DFT results

When body-centered cubic SF6 (under 4 GPa pressure) is calculated with LC-ωPBE, the calculated E_g (direct) is 15.44 eV.
We ran SG4 on SrBi2S4 (space group R-3m) and found that its calculated E_g (direct) is 1.031 eV.
We ran DFT-HSE06 on In6AlSb7 (space group R3m) (+0.75% uniaxial strain parallel to [1-100]) and found that its calculated E_g (direct) is 0.452 eV.
We ran RS-DDH on YCsO2 (space group P63/mmc) and found that its calculated E_g (direct) is 3.428 eV and its median energy of optical transitions is 11.51 eV.
When BaMg3O4 (space group Cmmm) is calculated with DFT-HSE06, the calculated E_g (direct) is 3.862 eV.
When C30H12O4 (space group P-1) (under 4 GPa pressure) is calculated with rVV10, the calculated E_g (direct) is 1.208 eV. Measurements on C30H12O4 (P-1) find an optical gap of 2.2 eV (film, UV-vis absorption onset).
When γ-SeO2 (sheared by +5.4% between the [001] and [100] axes) is calculated with B1WC, the calculated E_g (direct) is 5.134 eV.
We ran HSE06+D3(BJ) on CS14 (space group R-3m) (under 4.5 GPa pressure) and found that its calculated E_g (direct) is 3.143 eV.
We ran DFT-HSE06 on ordered Mg0.25Zn0.75Se (space group C2/m) and found that its calculated E_g (direct) is 1.232 eV.
When ordered SrCd0.5Zn0.5OS (space group P3m1) is calculated with GLLB-SC, the calculated E_g (direct) is 3.900 eV.
When In6WO12 (space group R-3) (biaxially strained by -1.5% in the (11-20) plane) is calculated with DFT-r2SCAN, the calculated E_g (direct) is 2.803 eV.
We ran HSE06+D3(BJ) on P2Te3 (space group C2/m) (remark: doubtful) and found that its calculated E_g (direct) is 0.603 eV.
We ran B1WC on MgZn3S3Te (space group P3m1) and found that its calculated E_g (direct) is 1.264 eV.
We ran DFT-PBEsol on CuZnHgBSe4 (space group I-4) (+1% uniaxial strain along [100], other dimensions held) and found that its calculated E_g (direct) is 0.235 eV.
When NaBiS2 (space group I41/amd) (-0.5% uniaxial strain along [110]) is calculated with HSE06@PBE, the calculated E_g (direct) is 1.256 eV. As measured, NaBiS2 (alloy, Fm-3m) has a band gap of 1.4 eV (nanostructure, optical absorption).
We ran DFT-HSE06 on ordered In0.5Al0.5Te (space group Cm) and found that its calculated E_g (direct) is 1.004 eV.